We ran DFT (PBE) on hexagonal antiperovskite Ba3NSb (11-20) (#194) (t_film = 15.2 Å) and found that its IP is 2.3 eV. We ran vdW-DF2 on Ti_Sc (site 1 of 2) in rhombohedral Sc2PbSnO6 (#146) (1 out of 6) and found that its calculated width of the largest electronic gap close to E_F is 0.912 eV and its calculated HOMO-LUMO energy gap ΔE_HL is 0.196 eV. When rhombohedral Y2CO (10-10) (#166) (t_film = 5.0 Å) is calculated with MACE-MPA-0 (machine-learned potential), the surface formation energy is 1.6 J/m2. We ran DFT-LDA on tetragonal Mo2Ga5 (100) (#127) (t_film = 4.6 Å) and found that its electronic density of states near the Fermi level (within about 0.2 eV) is 0.472 states/eV per atom. We ran LAK on neutral Si_Hf in FeB-type HfSi (simulation box of 32 atoms) and found that its electronic density of states near the Fermi level (within about 0.4 eV) is 0.313 states/eV per atom. We ran DFT (PBE) on orthorhombic PtSi (010) (#62) (t_film = 9.1 Å) and found that its electronic density of states near the Fermi level (within about 0.4 eV) is 0.384 states/eV per atom. When trigonal MgZnO2 (11-20) (#156) (t_film = 9.9 Å) is calculated with r2SCAN+rVV10, the electron affinity χ is 3.5 eV. We ran BLYP on the (0001) surface of C40 VSi2 (P6422) (6.3 Å film) and found that its workfunction is 3.6 eV. Experimentally, VSi2 (P6222) has a work function of 3.2 eV (298 K). When orthorhombic Zn3SeTe2 (#44) is calculated with DFT (PBEsol), the wavenumber of the lowest-lying optical phonon at the Brillouin zone centre (negative if imaginary) is 48.13 cm⁻¹. We ran PET-MAD-S 1.6 (machine-learned potential) on cubic AuIn2 (111) (#225) (t_film = 7.7 Å) and found that its surface formation energy is 0.6 J/m2. We ran DFT (PBE) on the (110) surface of Cu (Fm-3m) (9.0 Å film) and found that its workfunction is 4.4 eV. In the lab, it shows a work function of 4.48 eV (single crystal, (110) face, photoelectric yield). When a film, in (10-10) orientation, of Al6C3SeS2 (~10 Å slab cut parallel to {11-20} of the hexagonal parent structure, with In occupying the outermost Al sites) is calculated with HSE06@PBE, the calculated smallest valence-to-conduction band gap at the same k-point is 1.775 eV. When orthorhombic CoNiCu (100) (#44) (t_film = 3.7 Å) is calculated with DFT (PBEsol), the average nearest-neighbor distance is 2.333 Å, the slab thickness between the outermost nuclei is 2.463 Å and the shortest interatomic distance is 2.141 Å. When a sheet of BiSbSe3 (R3m) (3 layers) is calculated with PBE+D3(BJ), the cleaving energy is 0.4 J/m2. When monoclinic Sn2S3Se (#8) is calculated with r2SCAN+D3(BJ) (remark: doubtful), the hole conductivity effective mass (directional harmonic mean) is 0.583 mₑ. When orthorhombic CsI3 (001) (#62) (t_film = 10.1 Å) is calculated with DFT (PBEsol), the calculated bandgap is 1.9 eV. Experiment gives bulk CsI3 (Pnma) a band gap of 1.79 eV (single crystal).